monoclinic ordered Ga₀.₂₅Al₀.₇₅N (Pm), (010) surface, outermost layer Al₂N₂, subsurface GaAlN₂, from the bulk band edges by DFT-HSE06 -> valence band maximum below the vacuum level 6.6 eV
tetragonal Au₂BaO₄ (I4₁/a), (101) surface, outermost layer half a plane of Au, subsurface Ba, from the bulk band edges by DFT-r2SCAN -> valence band maximum below the vacuum level 4.5 eV
rhombohedral TlKO₂ (R3̄m), (101̄4) surface, outermost layer O, subsurface KTl, from the bulk band edges by DFT-HSE06 -> valence band maximum below the vacuum level 5.3 eV
triclinic C₃H₈Cl₅N₂NaO₂Os (P1̄), (001) surface, outermost layer H, subsurface C, H, half a plane of C, half a plane of H, half a plane of C, N, N and H, from the bulk band edges by DFT-HSE06 -> valence band maximum below the vacuum level 4.9 eV
tetragonal Pb₂KBr₅ (I4/mcm), (112) surface, outermost layer half a plane of Br, subsurface Br, from the bulk band edges by r2SCAN+rVV10 -> valence band maximum below the vacuum level 6.8 eV
monoclinic Rb₂GeS₃ (C2/m), (201̄) surface, outermost layer Rb, subsurface S, from the bulk band edges by DFT-HSE06 -> valence band maximum below the vacuum level 5.1 eV
Cu2CdGeSe2S2 (C2), (001) surface, ending in half a plane of Cd over Se, from the bulk band edges by DFT-HSE06 -> valence band maximum below the vacuum level 5.4 eV
tetragonal BeSe (P4₂/mnm), (110) surface, outermost layer half a plane of Be₂Se₂, subsurface Be, from the bulk band edges by DFT-r2SCAN -> valence band maximum below the vacuum level 6.2 eV
tetragonal ordered GaSb₀.₅P₀.₅ (I4̄2d), (101) surface, outermost layer half a plane of Ga, subsurface Sb, from the bulk band edges by DFT-r2SCAN -> valence band maximum below the vacuum level 4.8 eV
Ca3Al2TiO8 (P21), (10-1) surface, ending in CaAl over O, from the bulk band edges by DFT-r2SCAN -> valence band maximum below the vacuum level 5.3 eV
cubic ordered Mg₀.₁₂₅Cd₀.₈₇₅Te (F4̄3m), (210) surface, outermost layer half a plane of Te, subsurface MgCd₃, from the bulk band edges by r2SCAN+rVV10 -> valence band maximum below the vacuum level 6.1 eV
Cu2In2Te3S (C2), (20-1) surface, ending in Cu over S, from the bulk band edges by DFT-HSE06 -> valence band maximum below the vacuum level 5.4 eV
rhombohedral SrNiSe₂O₈ (R3̄), (0001) surface, outermost layer half a plane of Sr, subsurface O, from the bulk band edges by DFT-HSE06 -> valence band maximum below the vacuum level 6.8 eV
monoclinic GdSr₂SbO₆ (P2₁/c), (001) surface, outermost layer O, subsurface 2 Sr, from the bulk band edges by DFT-r2SCAN -> valence band maximum below the vacuum level 4.5 eV
cubic NiRbF₃, (210) surface, outermost layer half a plane of RbF, subsurface NiF₂, from the bulk band edges by DFT-HSE06 -> valence band maximum below the vacuum level 7.3 eV
trigonal Bi₂Mg₂Ba (P3̄m1), (101̄1) surface, outermost layer Mg, subsurface Bi, from the bulk band edges by DFT-HSE06 -> valence band maximum below the vacuum level 3.8 eV
monoclinic TiY₄O₄Se₄ (C2/m), (201̄) surface, outermost layer Se, subsurface Y, from the bulk band edges by DFT-r2SCAN -> valence band maximum below the vacuum level 5.9 eV
orthorhombic Ba₃P₂O (Pbam), (110) surface, outermost layer Ba, subsurface Ba and P, from the bulk band edges by DFT-HSE06 -> valence band maximum below the vacuum level 1.9 eV
tetragonal Si₂BP (I4̄2d), (101) surface, outermost layer P, subsurface Si, from the bulk band edges by DFT-r2SCAN -> valence band maximum below the vacuum level 5.5 eV
triclinic C₁₂H₁₂Br₃N₂Sb (P1̄), (001) surface, outermost layer Br, subsurface HBr, from the bulk band edges by DFT-HSE06 -> valence band maximum below the vacuum level 6.2 eV
orthorhombic Nd₂NCl₃ (Pbcn), (010) surface, outermost layer 0.5 Cl (out of NCl), subsurface Nd, Cl, NCl₀.₅ (out of NCl) and Cl, from the bulk band edges by DFT-HSE06 (remark: 4f levels left out) -> valence band maximum below the vacuum level 6.6 eV
ZnFeIrO6 (P-31c), (0001) surface, ending in half a plane of Zn over 3 O, from the bulk band edges by DFT-r2SCAN -> valence band maximum below the vacuum level 6.4 eV
cubic SrTiO3 (Pm-3m), (100) surface, ending in half a plane of TiO2 over SrO, from the bulk band edges by DFT-HSE06 -> valence band maximum below the vacuum level 6.5 eV; vs measured: SrTiO3 (cubic perovskite, Pm-3m): ionisation energy 7.5 eV ((001) face, photoelectron spectroscopy)
orthorhombic Ga₃Cl₇ (Pna2₁), (100) surface, outermost layer half a plane of Cl, subsurface Cl, from the bulk band edges by r2SCAN+rVV10 -> valence band maximum below the vacuum level 7.4 eV
orthorhombic CaBaSi (Pnma), (101) surface, outermost layer Ba, subsurface Si, Ba and Ca, from the bulk band edges by DFT-r2SCAN -> valence band maximum below the vacuum level 2.4 eV
Rb2U2O7 (P21/c), (001) surface, ending in half a plane of O over O and O, from the bulk band edges by DFT-r2SCAN -> valence band maximum below the vacuum level 5.2 eV
tetragonal ordered Mg₀.₅Cd₀.₅S (P4̄m2), (001) surface, outermost layer half a plane of Cd, subsurface S and Mg, from the bulk band edges by DFT-HSE06 -> valence band maximum below the vacuum level 6.4 eV
orthorhombic PtGeSe (Pca2₁), (100) surface, outermost layer GeSe, subsurface Pt, from the bulk band edges by DFT-r2SCAN -> valence band maximum below the vacuum level 5.6 eV
CaAl2Si2-type Mg₂BaAs₂ (P3̄m1), (0001) surface, outermost layer half a plane of Ba, subsurface As, from the bulk band edges by DFT-HSE06 (remark: The ionisation energy lies outside the usual range, so it may be wrong) -> valence band maximum below the vacuum level 1.7 eV
kyanite-type Al2GeO5 (P-1), (100) surface, ending in O (out of AlO2) over AlO (out of AlO2) and O, from the bulk band edges by DFT-r2SCAN -> valence band maximum below the vacuum level 8.4 eV
walstromite (Ca₂BaSi₃O₉), (100) surface, outermost layer O, subsurface O and O, from the bulk band edges by DFT-r2SCAN -> valence band maximum below the vacuum level 6.2 eV
monoclinic V₄NiS₈ (C2/m), (001) surface, outermost layer 2 S, subsurface V, from the bulk band edges by DFT-r2SCAN -> valence band maximum below the vacuum level 5.8 eV